## TaNbN2 in P-6m2, C substituting for N, 1 in 24
r2SCAN results
density of states within about 0.4 eV of the Fermi energy: 0.197 states/eV per atom

## InAlN2 in Pmn21, neutral In vacancy, 32-atom cell
PBE results
avg. 1NN radial relaxation around the defect (+ outward, − inward): 0.136 Å
maximum displacement of a host atom from its unrelaxed position: 0.213 Å

## RuLaBa2O6 in R-3, Ca substituting for La, 1 in every 4 substituted
PBE results
remark: doubtful: the moment doesn't fit the electron count, so bands are partly filled on this k-mesh
cell spin magnetic moment: 8.783 Bohr magnetons
maximum site-projected spin moment: 1.863 Bohr magnetons

## CaF2-type cobalt disilicide, neutral native Co interstitial, cobalt-rich, 24 atoms/cell
LDA results
defect formation energy: -0.36 eV

## rock salt titanium(IV) carbide, neutral vacant C site, titanium-rich, 32 atoms/cell
PBE results
defect formation energy: -1.02 eV

## YNbO4 (yttrium orthoniobate) in P2/c, (001) surface plane, slab thickness = 10.6 Å
PBEsol results
remark: doubtful: it includes the strain energy of another functional's geometry
E_surf: 1.08 J m⁻²

## NiFeMn in I4mm
MACE-MPA-0 (machine-learned potential) results
bulk elastic modulus: 112 GPa

## Co4NbTi in F-43m
PBEsol results
a: 6.611 Å

## zinc blende gallium monoarsenide, (110) surface plane, slab thickness = 16.1 Å
Tersoff (force field) results
E_surf: 0.92 J m⁻²
experiment: surface energy 0.86 J/m² (zinc-blende, (110) face)

## rutile HfO2 in P42/mnm
PBE results
volume per atom: 12.7 Å^3/atom
experiment: HfO2 (P21/c): volume 11.53 Å³/atom (diffraction)

## Hg2STe in R3m, (11-20) surface, 4.3 Å film
LDA results
calculated lowest direct bandgap: 1.237 eV

## In6PSb5 in Pm, Sn substituting for Sb (site 4 of 5), 1 in 10
PBEsol results
substitutional energy: 0.62 eV

## Al2NiTi3ZrHf2 in Pm
LDA results
volume per atom: 17.0 Å^3/atom

## Sr2GaTaO6 (strontium gallium tantalate) in P4/mcc
PBEsol results
remark: doubtful
hole effective mass mh* harmonically averaged over directions: 2.831 mₑ

## TaHfC2 in R-3m, Cl substituting for C, 12.5% Cl doping
LDA results
density of states within about 0.4 eV of the Fermi energy: 0.214 states/eV per atom

## SnGeSi4O12 in C222
PBEsol results
remark: doubtful
hole effective mass mh* harmonically averaged over directions: 2.342 mₑ

## Al3Co in Pm-3m, Ga substituting for Al, 1 in every 24 substituted
revPBE results
density of states within about 0.4 eV of the Fermi energy: 0.395 states/eV per atom

## SrPbTi2O6 in Fm-3m
SevenNet-0+D3(BJ) (machine-learned potential) results
formation energy: -2.83 eV/atom

## ordered Mg0.5Cd0.5Se0.75S0.25 in Cm
PBE+D3(BJ) results
remark: doubtful: it includes the strain energy of another functional's geometry
formation energy: -0.92 eV/atom

## ordered Cd0.5Hg1.5PbS1.5Se1.5 in P31m
HSE06 results
calculated band gap Eg: 0.20 eV

## GdYN2 in P4/mmm, (110) surface, 9.8 Å film
PBEsol results
mean distance to the closest neighbouring atom: 2.335 Å
film thickness measured between the outermost atomic centers: 7.287 Å
minimum atomic pair distance r_min: 2.313 Å

## Al4CoRh2Ru in P4mm
PET-OMat-S (machine-learned potential) results
single-crystal elastic constant C44: 112.1 GPa
ν (Hill average): 0.258
polycrystalline longitudinal elastic wave velocity vl: 6.613 km/s
polycrystalline shear wave velocity: 3.778 km/s
Debye temperature derived from elastic moduli: 530.5 K

## ordered PtS0.5SeTe0.5 in P3m1, Cl substituting for S, 1 in every 4 substituted
PBE+D3(BJ) results
density of states within about 0.4 eV of the Fermi energy: 0.319 states/eV per atom

## WReS4 in Pm
MS2 results
density of states within about 0.2 eV of the Fermi energy: 0.441 states/eV per atom